Simulation summary

* BaCu2HfSe4 [I222]: PBEsol calculated minimum direct energy gap 1.249 eV
* CdMg3Zn [Cm]: PET-MAD-S 1.6 (machine-learned potential) cell volume per atom 20.7 Å^3/atom
* AlCa2Zn2 [Immm]: PET-MAD-S 1.6 (machine-learned potential) cell volume per atom 22.8 Å^3/atom
* Au2BaY [P4/mmm], with the lattice vectors of BaCaAu2: PBEsol unscreened plasma energy averaged over polarisation directions 4.590 eV, Drude plasma frequency for light polarized in the basal plane 4.580 eV, bare c-axis plasma frequency ω_p,c 4.611 eV, ρ_0λ averaged over transport directions 12.90 10⁻¹⁶ Ω m², in-plane ρλ product 12.63 10⁻¹⁶ Ω m², ρλ along the c-axis 13.49 10⁻¹⁶ Ω m²
* FePo6Sc5 [P-31m]: PBEsol (remark: not the ground state) volumetric mass density 8.055 g/cc, average nearest-neighbor distance ⟨d_NN⟩ 2.933 Å, a-axis length 7.393 Å, lattice constant c 6.684 Å, average Po-site bond length (6 nearest neighbors) 2.978 Å
* Sn5SSe3Te [R3m], +1.5% uniaxial strain along [0001]: r2SCAN calculated energy gap 0.27 eV
* AuNTi3 [P63/mmc]: SCAN+rVV10 calculated energy gap 0.00 eV
* BaPt3Cu2 [P6/mmm]: MACE-MPA-0 (machine-learned potential) G_Hill 50.24 GPa, polycrystalline Young's modulus (Hill) 131.6 GPa, c11 179.5 GPa, c12 80.00 GPa, c13 80.45 GPa, c33 199.7 GPa
* CsNaS [R-3m]: SCAN electron effective mass 0.36 m_0
* zinc-blende AsB, uniaxial strain ε = +3% along [001]: r2SCAN cell volume per atom 14.0 Å^3/atom; vs expt.: unstrained AsB (F-43m): volume 13.63 Å³/atom (diffraction)
* ClF2Rb [R-3m], with the lattice vectors of KClF2: DD-RSH-CAM calculated minimum direct energy gap 9.282 eV
* 1T-Se2Sn, uniaxial strain ε = +2.25% along [1-100]: GW (G0W0@HSE06) (remark: doubtful: the step to a band edge, which was taken from another method's bands, may not hold here) calculated energy gap 1.40 eV; vs expt.: unstrained Se2Sn (P-3m1): band gap 1.05 eV (approximate value)
* BiKLi2S4 [I-42m]: r2SCAN volumetric mass density 3.268 g/cc, average nearest-neighbor distance ⟨d_NN⟩ 2.562 Å, a-axis length 6.785 Å, lattice constant c 8.614 Å, average Bi-site bond length (4 nearest neighbors) 2.454 Å
* HgSe2Te [C2/m]: RS-DDH calculated energy gap 0.70 eV
* NbPd2Ta [P4/mmm]: PET-OMat-S (machine-learned potential) G_Hill 79.87 GPa, polycrystalline Young's modulus (Hill) 210.4 GPa, c11 255.2 GPa, c12 216.8 GPa, c13 110.0 GPa, c33 339.9 GPa
* Pb2ZnZr [P4/mmm], under 1.5 GPa pressure: HSE12s+SOC D(E) averaged from about 0.2 eV below to about 0.2 eV above E_F 0.525 states/eV per atom
* HgIn2Se2Te2 [P2]: r²SCAN+D3(BJ) electron effective mass 0.11 m_0
* Mg5SSe3Te2Zn [P1]: OFR2 electron effective mass 0.20 m_0
* gamma-CuI [F-43m]: PBEsol bulk modulus B_0 51 GPa; vs expt.: bulk modulus 35.5 GPa
* ScInS3 [P21/m]: HSE06 calculated minimum direct energy gap 2.935 eV
* AlMnW [I4mm]: HISS c13 151.8 GPa, c33 347.3 GPa, c44 133.6 GPa, ν_H 0.245, isotropic aggregate V_P 6.131 km/s, polycrystalline shear wave velocity 3.563 km/s
* MgS4Sn5Te2 [P3m1]: PBEsol volumetric mass density 4.252 g/cc, average nearest-neighbor distance ⟨d_NN⟩ 2.766 Å, a-axis length 4.689 Å, average Sn-site bond length (4 nearest neighbors) 2.859 Å
* CdZnSe2 [P-4m2]: PBEsol (remark: doubtful) average high-frequency dielectric constant 8.562, mean long-wavelength refractive index 2.926
* BaGe2PdSi [I4mm], ε_biax = +1% in the (100) plane: r²SCAN+SOC cell volume per atom 21.3 Å^3/atom
* BaIrGe [P4/nmm], +1.5% biaxial strain in the (001) plane: r2SCAN (remark: doubtful: it relaxed to a cell whose proportions differ from the given one's by over 8%; without LO-TO splitting) ω_max(Γ) 230 cm-1
* SSe2Sn6Te3 [C2]: rev-vdW-DF2 formation energy per atom -0.41 eV atom⁻¹
* Nb2PdS4Se2 [C2/m]: r2SCAN (remark: doubtful: it includes the strain energy of another functional's geometry) formation energy per atom -0.93 eV atom⁻¹
* FeIn2RuSc2 [Amm2], uniaxial strain ε = +3.6% along [100]: PBEsol elastic strain energy 10.97 meV per atom, uniaxial tensile stress (negative in compression) 5.650 GPa
* LaNi4Zn2 [I4/mmm]: PBEsol cell volume per atom 13.8 Å^3/atom
* Nb3Ru4Al [I4/mmm]: SevenNet-0 (machine-learned potential) c44 29.38 GPa, ν_H 0.432, isotropic aggregate V_P 5.114 km/s, polycrystalline shear wave velocity 1.770 km/s, Debye temperature derived from elastic moduli 240.1 K
* C3SiW4 [Fmm2]: PBEsol formation energy per atom 0.12 eV atom⁻¹
* BrCaCl [P21/m]: r2SCAN average high-frequency dielectric constant 3.031, mean long-wavelength refractive index 1.741